DFT results

## rhombohedral CdCl2 (#166), free-standing 2D crystal, 3-layer slab
revPBE+D3(BJ) results
ionization potential: 8.0 eV

## trigonal Mo2W2S3Se5 (#156)
LDA results
calculated largest gap near E_F: 0.550 eV
calculated energy separation between the highest filled and lowest empty states: 0.550 eV

## trigonal Mg3P2 (#164), (11-20) slab, slab thickness = 8.3 Å
GGA-PBEsol results
electron affinity (EA): 3.5 eV

## tetragonal GaIn2AlP4 (#111)
CHGNet 0.3.0 (machine-learned potential) results
max. Γ phonon freq. (computed cell): 273.4 cm^-1
mixing enthalpy with respect to P-43m In3GaP4 and P-43m Al3GaP4: -11.01 meV/atom

## rhombohedral PbMgSSe (#160), (11-20) slab, slab thickness = 8.1 Å
GGA-PBE results
mean NN distance: 2.556 Å
z_max − z_min of the slab's atomic positions: 6.934 Å
minimum nearest-neighbour distance: 2.429 Å

## rhombohedral In2SeS (#160), free-standing 2D crystal, 2-layer slab
HSE06@PBE results
calculated energy band gap: 1.8 eV

## Pb2SSe (R-3m), (11-20) surface, 4.3 Å film
HSE06 results
calculated energy band gap: 2.3 eV
observed: bulk PbS0.5Se0.5 (alloy, Fm-3m): band gap = 0.33 eV (300 K)

## monoclinic Al2In3P2As3 (#8), (010) slab, slab thickness = 4.1 Å
HSE06@PBE results
calculated minimum direct band gap: 2.643 eV

## orthorhombic SnGe (#69)
PET-OMat-S (machine-learned potential) results
heat of formation: 0.1 eV atom⁻¹

## orthorhombic NbTi2Zr2N5 (#71), (010) slab, slab thickness = 6.6 Å
GGA-PBEsol results
mean NN distance: 2.113 Å
z_max − z_min of the slab's atomic positions: 4.586 Å
minimum nearest-neighbour distance: 1.970 Å

## hexagonal VWS4 (#187), point defect Ta_W, substituted fraction x = 1/4
HSE06 results
net μ_spin per cell: 3.941 Bohr magnetons
maximum local spin moment: 1.006 Bohr magnetons

## CdHf, thin film exposing the (110) face, ≈9-Å-thick layer, film plane {100} in the underlying cubic frame, outermost Cd exchanged for Tl
r²SCAN results
workfunction: 4.0 eV